DFT results

Sc4NiPd3 (P4/mmm) | r2SCAN | volume: 17.3 Å³ per atom
monoclinic Nb6CP2 (P21/c) | r2SCAN | volume: 15.4 Å³ per atom
Ca2Ir2GaSn3 (Cm) | r2SCAN | volume: 21.5 Å³ per atom
monoclinic HfZr2Se4 (C2/m) | r2SCAN | volume: 22.5 Å³ per atom
tetragonal Nb4NiAs (P4/mcc) | r2SCAN | volume: 16.3 Å³ per atom
monoclinic Cs2Tl3F5 (C2/m) | r2SCAN | volume: 23.9 Å³ per atom
YPt2In (Amm2) | r2SCAN | volume: 20.4 Å³ per atom
orthorhombic Ba2Se3 (Cmc21) | r²SCAN+rVV10 | volume: 32.6 Å³ per atom
rhombohedral Ga2O3 (R3m) | r2SCAN | volume: 10.2 Å³ per atom [expt.: Ga2O3 (C2/m): volume 10.44 Å³/atom (273 K, diffraction)]
tetragonal Pd8In2S (P4/mmm) | r2SCAN | volume: 15.8 Å³ per atom
Li8Be5(BO3)6 (P-1) | r2SCAN | volume: 8.4 Å³ per atom [expt.: volume 8.52 Å³/atom (293 K, diffraction)]
monoclinic CdIn2Se2S2 (C2) | r²SCAN+rVV10 | volume: 27.0 Å³ per atom
tetragonal Pd12AlSn3 (P4/mmm) | r2SCAN | volume: 15.7 Å³ per atom
orthorhombic FrV2S4 (Pnnm) | r2SCAN | volume: 23.7 Å³ per atom
tetragonal Ba2YO4 (I4/mmm) | r2SCAN | volume: 18.4 Å³ per atom
MgH2Se2O8 (P21/c) | r2SCAN | volume: 12.3 Å³ per atom [expt.: volume 12.22 Å³/atom (diffraction)]
trigonal KLiPuCl6 (P-31c) | r²SCAN+rVV10 | volume: 28.6 Å³ per atom
orthorhombic Pb6MoO6(BO3)2 (Cmcm) | r²SCAN+rVV10 | volume: 16.1 Å³ per atom
rhombohedral PrSI (R-3m) | r²SCAN+rVV10 | volume: 34.4 Å³ per atom
tetragonal CrMn3Pt12 (P4/mmm) | r2SCAN | volume: 14.9 Å³ per atom
hexagonal TbCd2 (P6/mmm) | r2SCAN | volume: 24.2 Å³ per atom [expt.: volume 23.96 Å³/atom (diffraction)]
orthorhombic WRh2Pd (Pmmn) | r2SCAN | volume: 14.3 Å³ per atom
tetragonal Ba2Bi2O5 (P4/mmm) | r2SCAN | volume: 18.1 Å³ per atom
orthorhombic ScMn2B4 (Immm) | r2SCAN | volume: 9.2 Å³ per atom